Simulation summary

formula	space group	case	method	volume [Å³/atom]	measured
TaPtSn	F-43m	-	GGA-PBE	20.8	-
TaMn6Ir6	Cmmm	-	r²SCAN	14.3	-
CuCN (copper(I) cyanide)	Cmc2_1, no. 36	spin polarization neglected	r²SCAN	12.6	-
RbIn4	I4/mmm, no. 139	-	r²SCAN	31.0	-
ScPt2Al4	P4/mmm	-	GGA-PBE	16.7	-
CaMg	Pm-3m, no. 221	-	r²SCAN	31.3	-
TiBeB	Cmcm, no. 63	-	GGA-PBE	11.1	-
TlBi2	P6_3/mmc, no. 194	-	r²SCAN	35.2	-
CoBeP	Pnma, no. 62	-	r²SCAN	10.6	-
ThTi2N4	Pnma, no. 62	-	r²SCAN	11.8	-
TlFe3O6	P312, no. 149	-	r2SCAN+U	14.8	-
IrTe2	P-3m1	-	r2SCAN+rVV10	24.4	IrTe2 (C2): volume 23.77 Å³/atom (100 K, diffraction)
RbPdCN	P4mm, no. 99	-	r2SCAN+rVV10	23.9	-
NiCrSe2	P-3m1, no. 164	-	r²SCAN	17.0	-
Ca2SiB2O7	P2_1, no. 4	-	HSE	10.1	Ca2SiB2O7 (P-421m): volume 10.19 Å³/atom (diffraction)
Lu3O3(BO3)	P6_3/m, no. 176	-	GGA-PBE	14.0	-